Relaxed structures from a DFT study of interstitial Ti in Si2ON2 (Cmc21)

They can include metastable forms and reference structures, such as a clean host or a free molecule. Learned potentials proposed many of the starting structures, and made any amorphous part.

A periodic cell (N32O16Si32Ti, charge +1, atomic moments summing to 2.3 μB), relaxed in r2SCAN with forces of up to 0.17 eV/Å left:
81
Lattice="8.8846 -5.5009 0 -8.8846 -5.5009 0 0 -5.5009 -9.712" pbc="T T T"
Si -2.885 -7.435 -9.71
Si 2.876 -7.436 -9.711
O -0.004 -15.375 -9.507
O -4.44 -12.594 -9.44
O 4.431 -12.593 -9.441
O -0.005 -9.788 -9.432
Ti -0.005 -13.086 -9.226
N -2.447 -14.421 -8.952
N 2.439 -14.422 -8.952
N -1.904 -11.691 -8.964
N 1.895 -11.692 -8.964
N -2.525 -8.945 -8.955
N 2.516 -8.945 -8.955
N -6.938 -11.702 -8.949
N 6.929 -11.701 -8.949
Si -6.036 -9.083 -7.274
Si -2.89 -9.073 -7.279
Si 2.88 -9.074 -7.279
Si 6.026 -9.083 -7.274
Si -1.576 -6.338 -7.273
Si 1.566 -6.338 -7.273
Si -1.613 -11.812 -7.249
Si 1.604 -11.813 -7.249
O -0.005 -12.164 -7.107
O -4.462 -9.412 -7.058
O 4.453 -9.412 -7.059
O -0.005 -6.669 -7.041
N -2.513 -13.068 -6.518
N 2.503 -13.068 -6.518
N -6.958 -10.323 -6.524
N -1.958 -10.31 -6.515
N 1.948 -10.31 -6.515
N 6.949 -10.323 -6.524
N -2.512 -7.57 -6.522
N 2.503 -7.57 -6.522
Si -1.579 -10.173 -4.838
Si 1.571 -10.173 -4.838
Si -6.006 -7.426 -4.839
Si -2.87 -7.423 -4.846
Si 2.861 -7.424 -4.846
Si 5.997 -7.425 -4.839
Si -1.569 -4.671 -4.849
Si 1.56 -4.671 -4.849
O -0.004 -9.852 -4.605
O -4.438 -7.086 -4.59
O 4.429 -7.086 -4.589
O -0.004 -4.32 -4.596
N -1.945 -11.691 -4.099
N 1.937 -11.691 -4.099
N -6.381 -8.942 -4.1
N -2.514 -8.939 -4.096
N 2.506 -8.939 -4.095
N 6.372 -8.942 -4.099
N -1.916 -6.193 -4.099
N 1.908 -6.193 -4.099
Si -2.901 -9.092 -2.432
Si 2.892 -9.092 -2.431
Si -7.316 -6.342 -2.428
Si -1.574 -6.346 -2.426
Si 1.564 -6.346 -2.426
Si 7.307 -6.342 -2.428
Si -2.864 -3.591 -2.426
Si 2.855 -3.592 -2.425
O -0.005 -12.15 -2.167
O -4.464 -9.435 -2.161
O 4.454 -9.435 -2.16
O -0.005 -6.754 -2.101
N -1.967 -10.331 -1.676
N 1.958 -10.331 -1.676
N -6.389 -7.58 -1.668
N -2.538 -7.57 -1.687
N 2.528 -7.57 -1.687
N 6.38 -7.58 -1.668
N -1.913 -4.826 -1.676
N 1.904 -4.826 -1.675
Si -2.883 -7.425 -0.013
Si 2.874 -7.425 -0.013
Si -7.288 -4.717 -0.013
Si 7.279 -4.717 -0.013
Si -1.566 -4.647 -0.002
Si 1.556 -4.647 -0.002

A periodic cell (N32O16Si32Ti, charge -2), relaxed in DD-RSH-CAM with forces of up to 0.16 eV/Å left:
81
Lattice="8.8846 -5.5009 0 -8.8846 -5.5009 0 0 -5.5009 -9.712" pbc="T T T"
Si 2.817 -12.908 -9.707
Si 7.299 -10.241 -9.711
Si 1.576 -10.127 -9.71
Si -2.901 -7.461 -9.71
Si 2.902 -7.4 -9.706
O -0.012 -15.533 -9.56
O 4.41 -12.633 -9.581
O -4.388 -12.854 -9.511
O -0.005 -9.847 -9.517
N -1.864 -11.733 -8.979
N -6.843 -11.626 -8.951
N 2.009 -11.594 -8.954
Si -4.276 -10.024 -8.985
N -2.614 -9.014 -9.048
N -2.407 -14.459 -8.938
N 2.24 -14.291 -8.901
N 6.878 -11.718 -8.938
N 2.433 -8.868 -8.933
Si -1.483 -11.855 -7.28
Si 1.634 -11.813 -7.29
Si 6.047 -9.075 -7.283
Si 2.87 -9.031 -7.284
Si -1.584 -6.335 -7.266
Si 1.581 -6.264 -7.296
Si -5.82 -9.065 -7.216
O 0.087 -12.198 -7.128
O 4.454 -9.314 -7.103
O 0.011 -6.592 -7.138
Ti -3.261 -9.256 -6.972
N -6.956 -10.277 -6.556
N -2.417 -13.095 -6.529
N 2.573 -12.998 -6.531
N 1.978 -10.287 -6.523
N 6.952 -10.303 -6.525
N -2.471 -7.475 -6.461
N 2.485 -7.529 -6.526
N -1.781 -10.447 -6.446
O -4.728 -9.3 -5.926
Si -5.915 -7.438 -4.868
Si 2.909 -7.389 -4.872
Si 6.074 -7.425 -4.868
Si -1.536 -4.684 -4.863
Si 1.615 -4.636 -4.885
Si -1.479 -10.217 -4.829
Si 1.636 -10.17 -4.846
Si -2.829 -7.41 -4.837
O 4.493 -7.166 -4.68
O 0.032 -4.433 -4.645
O 0.078 -9.924 -4.538
O -4.382 -7.098 -4.474
N -1.937 -11.695 -4.056
N 2.061 -11.652 -4.094
N -2.383 -8.931 -4.09
N 2.491 -8.877 -4.108
N 6.482 -8.915 -4.1
N -1.93 -6.159 -4.071
N 2.048 -6.122 -4.093
N -6.499 -8.85 -4.049
Si -2.843 -9.077 -2.451
Si 2.893 -9.029 -2.445
Si -7.265 -6.278 -2.442
Si -1.533 -6.32 -2.431
Si 1.62 -6.274 -2.44
Si 7.337 -6.334 -2.41
Si -2.822 -3.569 -2.444
Si 2.87 -3.518 -2.434
O -4.432 -9.307 -2.267
O 4.475 -9.285 -2.349
O 0.041 -12.062 -2.224
O 0.048 -6.561 -2.231
N -2.002 -10.352 -1.657
N 1.992 -10.275 -1.679
N -2.404 -7.598 -1.669
N 6.458 -7.589 -1.658
N 2.481 -7.539 -1.68
N -1.943 -4.836 -1.681
N 1.994 -4.779 -1.657
N -6.388 -7.53 -1.649
Si -2.796 -7.474 -0.005
Si -1.566 -4.694 -0.008
Si -7.298 -4.625 0
